DFT-PBEsol run on AlB2-type YB2 finished: average volume per atom = 12 Å^3/atom [experiment: volume 12.12 Å³/atom (diffraction)]
SCAN run on NaBi, (110) film, about 12 Å thick ({100} on the underlying cubic axes), with Cd for the outermost Na (remark: doubtful) finished: density of states within about 0.2 eV of the Fermi energy = 0.311 states/eV per atom
DFT-r2SCAN run on rock-salt HfN (Fm-3m), neutral C interstitial, 32-atom cell finished: density of states within about 0.4 eV of the Fermi energy = 0.261 states/eV per atom
DFT-r2SCAN run on TiSe (10-10) (P6_3/mmc), 11.6 Å film (remark: doubtful: it includes the strain energy of another functional's geometry) finished: E_surf = 0.9 J/m^2
r2SCAN+D3(BJ) run on Janus SnSSe (P3m1) (remark: doubtful: it includes the strain energy of another functional's geometry) finished: enthalpy of formation = -0.5 eV atom⁻¹
DFT (LDA) run on SnGe5 (P3m1), point defect Sn(Ge)^0 (site 2 of 5), 24-atom cell, Ge-rich (remark: doubtful: it includes the strain energy of another functional's geometry) finished: E_form = -0.1 eV
MACE-MPA-0 (machine-learned potential) run on Sn2CGe (R3m) finished: enthalpy of formation = 0.6 eV atom⁻¹
DFT-PBE run on WMoO6 (Pm), sheet, 2 layers finished: m_h* (harmonic average over directions) = 1.204 m_0
rev-vdW-DF2 run on Sr2TiSnO6 (I4/m) finished: theoretical minimum direct band gap = 3.062 eV
WC run on Pt3Pd2 (100) (C2/m), 12.0 Å film finished: density of states within about 0.2 eV of the Fermi energy = 1.758 states/eV per atom
DFT-PBEsol run on SnSi7C6Ge2 (Pm), neutral Sn-on-Si antisite (site 7 of 7), 32-atom cell finished: density of states within about 0.4 eV of the Fermi energy = 0.120 states/eV per atom
DFT-PBE run on dhcp Al finished: density of states within about 0.2 eV of the Fermi energy = 0.395 states/eV per atom, Fermi velocity averaged over the Fermi surface = 12.98 10⁵ m/s
r2SCAN+D3(BJ) run on Ga3Al2P2As3 (100) (Imm2), 8.0 Å film (remark: doubtful: it includes the strain energy of another functional's geometry) finished: E_surf = 1.0 J/m^2
DFT-PBEsol run on InAlS3 (11-20) (R3c), 6.4 Å film (remark: doubtful: it includes the strain energy of another functional's geometry) finished: E_surf = 0.5 J/m^2
PET-MAD-S 1.6 (machine-learned potential) run on Zr4CN (Cmmm) finished: lowest optical phonon frequency at Γ (imaginary shown as negative) = 30.22 1/cm
DFT-r2SCAN run on NiSi2 (Fm-3m), (110) surface, 17.3 Å film finished: E_surf = 1.2 J/m^2
PBE+D3(BJ) run on B4N3P (R-3m), sheet, 1 layer finished: cleavage energy = 0.3 J/m^2
DFT-HSE06 run on chalcopyrite LiInTe2 (110), 4.6 Å film finished: ionization potential = 6.1 eV
PBE+D3(BJ) run on MoSSe (Cm), sheet, 3 layers (remark: doubtful) finished: ionization potential = 5.1 eV
PET-OMat-S+D3(BJ) (machine-learned potential) run on Ga4AlSb5 (R3m), (11-20) surface, 8.8 Å film finished: E_surf = 0.7 J/m^2
PET-OMat-S+D3(BJ) (machine-learned potential) run on BeCdHg2Zn4Se4Te4 (Fmm2) finished: G_Hill = 19.65 GPa, Young's modulus E in the Hill approximation = 52.18 GPa, maximum zone-centre vibrational frequency of the computational cell = 460.1 1/cm, formation energy referenced to the Pmm2 phases of CdHgZn2Se2Te2 and BeHgZn2Se2Te2 = 2.871 meV atom⁻¹
DFT-PBEsol run on Ba2HfNbO6 (P4/mmm), neutral O vacancy (next to 1 Hf and 1 Nb), 30-atom cell, from the pure elements finished: E_form = 6.5 eV
DFT-PBE run on ZrMnAuIn (P4mm) finished: unit-cell edge length a = 3.460 Å, c-axis length = 6.411 Å, density = 9.910 g cm⁻³, average distance from each atom to its closest neighbor = 2.886 Å, closest atom–atom distance = 2.850 Å
PBE0@PBE run on K2PtH4 (100) (I4/mmm), 8.5 Å film finished: ionization potential = 6.4 eV
DFT-PBEsol run on BaSrGa4Te8 (C2), point defect v(Te)^0 (site 2 of 4), 28-atom cell finished: average outward displacement of the defect's nearest neighbors = -0.281 Å, maximum change in position of a host atom = 0.410 Å
DFT-PBE run on Ti3CoPd2Ge3 (Amm2), (110) surface, 3.5 Å film finished: vacuum work function = 4.2 eV
DFT-PBE run on 6H-ZnS (10-10), 4.4 Å film finished: E_surf = 0.7 J/m^2
PBE+D3(BJ) run on ordered AlP0.5As0.5 (11-20) (P3m1), 7.9 Å film finished: theoretical electronic band gap = 1.8 eV
PET-OMAD-S (machine-learned potential) run on RuCuAl4 (R-3m), In substituting for Al (10-fold site), 1 in 16 finished: energy of substitution = 0.7 eV
DFT-r2SCAN run on Y2Ni2Ge, (100) film, about 8 Å thick (on the ordered crystal's own axes) finished: density of states within about 0.2 eV of the Fermi energy = 0.670 states/eV per atom
PBE0 run on ordered W0.5Mo0.5Se2 (P-6m2) finished: theoretical largest eigenvalue gap in the neighborhood of the Fermi level = 1.996 eV, theoretical E_gap (HOMO-LUMO) = 1.996 eV [experiment: W0.5Mo0.5Se2 (monolayer, P63/mmc): optical gap 1.63 eV (monolayer, 12 K, photoluminescence)]
PBE0@PBE run on zinc-blende BN (110), 12.7 Å film finished: theoretical minimum direct band gap = 5.330 eV [experiment: BN (hexagonal layered, P63/mmc): smallest direct gap 6.36 eV (film, 300 K, photocurrent excitation spectroscopy)]